Hg5Se4Te (P3m1) (-1% uniaxial strain along [0001]) was studied in BEEF-vdW, where its cell volume per atom equals 33.1 Å³ per atom. Within HSE06+D3, C₆HF₂N₃O₆ (#5) is found to have a d_avg (F site to first-shell neighbours) of 1.315 angstrom. Within MS-PBEl, RuF₂Br₂ (#65) (remark: not the ground state; doubtful) is found to have a harmonic average of the effective mass of holes over crystal directions of 1.305 mₑ. Within r²SCAN, Al₂Cu₂AgIr₃ (#47) is found to have a B0 of 216 GPa. Ru₂Cu₃Ti₅ (#156) was studied in GGA-PBEsol, where its cell volume per atom equals 14.5 Å³ per atom. InTa₇ (#65) (pressurized to 3 GPa) was studied in DFT-LDA, where its calculated E_gap equals 0.00 eV. Within PET-OMat-S (machine-learned potential), Rh₄TiHf₃Si₄ (#6) is found to have a ΔEf of -1.05 eV/atom. Cd₄PbTe₅ (#44) was studied in HSE, where its lattice constant a equals 4.668 angstrom, its lattice constant b equals 24.16 angstrom, its lattice parameter c equals 6.672 angstrom, its calculated density equals 5.716 g/cc and its nearest-neighbor distance averaged over all atoms equals 2.869 angstrom. MnPd2Li (Fm-3m) was studied in DFT-LDA, where its magnetic moment equals 1.08 μB per atom. Within PET-OMat-S (machine-learned potential), W₂Cr₅ (#139) is found to have a lowest optical-branch frequency at the BZ center (negative for an imaginary mode) of 94.55 cm^-1. Within r²SCAN, Na2InBS4 (I-4) is found to have a harmonic average of the effective mass of holes over crystal directions of 0.627 mₑ. Within MACE-MPA-0 (machine-learned potential), Bi₂GdO₄Cl (#123) is found to have a cell volume per atom of 17.6 Å³ per atom. As measured, it has a volume of 16.75 Å³/atom (diffraction). VZrHfSe₆ (#146) was studied in HSE12s, where its maximum local spin moment equals 1.903 μ_B. Within DFT-LDA, Co₃IrY₂ (#166) is found to have a DOS within ~0.2 eV of EF of 1.270 states/eV per atom, a spin polarization near EF of -41.28 % and a maximum local spin moment of 1.119 μ_B. Within r²SCAN, NiY₅Te₄ (#87) (in the unit cell of Y₅NiSe₄) is found to have a DOS within ~0.2 eV of EF of 0.605 states/eV per atom, an elastic stiffness coefficient c11 of -122.6 GPa, an elastic stiffness coefficient c12 of 434.1 GPa, an elastic stiffness coefficient c13 of 39.46 GPa, an elastic stiffness coefficient c33 of 287.4 GPa and an elastic stiffness coefficient c44 of 26.90 GPa. Mn3Co (P63/mmc) (at 2 GPa) was studied in DFT-LDA, where its DOS within ~0.2 eV of EF equals 1.124 states/eV per atom. Zr₂Te (#63) ((010) plane strained biaxially by -3%) was studied in MACE-MPA-0 (machine-learned potential), where its energy difference ΔE with respect to the unstrained lattice equals 21.97 meV per atom and its half-trace of the in-plane stress tensor (compression negative) equals -5.655 GPa. Within GGA-PBEsol, chalcopyrite InLiTe₂ (#122) is found to have an elastic stiffness coefficient c33 of 38.31 GPa, an elastic stiffness coefficient c44 of 14.82 GPa, an isotropic Poisson ratio (VRH) of 0.324, a vL (polycrystal) of 2.867 km/s, a transverse sound velocity vt of the polycrystalline aggregate of 1.462 km/s and a θD^el of 153.0 K. Within HSEsol, Cu₂BaO₂ (#141) ((110) plane strained biaxially by -3%) is found to have a calculated E_gap of 2.29 eV. Within HSEsol, 4H-Ge (#194) (+1% uniaxial deformation along [0001]) is found to have a calculated smallest valence-to-conduction band gap at the same k-point of 0.623 eV. Within HISS, PuSi₃ (#221) (remark: not the ground state) is found to have a calculated E_gap of 0.00 eV. TaSeS (R3m) (R3m order with 25% unlike pairs) was studied in DFT-LDA (remark: doubtful: it includes the strain energy of another functional's geometry), where its relative energy vs. the R3m ordering with 15% heteroatomic pairs equals -10.70 meV per atom. Within rMS-RPBEl, CsCl-type YP is found to have a cell volume per atom of 21.2 Å³ per atom. Experiment gives YP (Fm-3m) a volume of 22.57 Å³/atom (diffraction). SnMo₂C (#160) was studied in GAM, where its DOS within ~0.2 eV of EF equals 0.714 states/eV per atom and its avg. Fermi velocity vF equals 4.004 10⁵ m/s. Within LDA+SOC, AlMn₃Ta₂ (#123) ((110) plane strained biaxially by -3.6%, remaining dimensions unchanged) is found to have a DOS within ~0.2 eV of EF of 1.068 states/eV per atom, a maximum local spin moment of 0.527 μ_B and a maximum absolute local orbital moment of 0.028 μ_B. Within SevenNet-l3i5+D3(BJ) (machine-learned potential), LuGeNO₂ (#74) is found to have a ΔEf of -1.90 eV/atom. MnAu2Sn (Fm-3m) (-1.5% uniaxial strain along [111]) was studied in GGA-PBEsol, where its cell volume per atom equals 17.9 Å³ per atom. Ti₂ZrHfAs₂ (#63) was studied in MACE-MPA-0 (machine-learned potential), where its B0 equals 161 GPa. Within rVV10, AlIn₅P₄Sb₂ (#156) is found to have a ΔEf of -0.16 eV/atom. Within r²SCAN, B2 RuTi is found to have a calculated density of 8.541 g/cc, a nearest-neighbor distance averaged over all atoms of 2.659 angstrom, a lattice constant a of 3.071 angstrom and a ⟨dNN⟩ (Ti site, 8-fold coordination) of 2.659 angstrom. In the lab, it shows a = 3.067 Å (diffraction). NiAgI₄ (#5) ([010]–[100] shear strain: +1.5%) was studied in r²SCAN, where its magnetic moment equals 0.00 μB per atom. Within r²SCAN, PdGe (#216) is found to have a ΔEf of 0.04 eV/atom.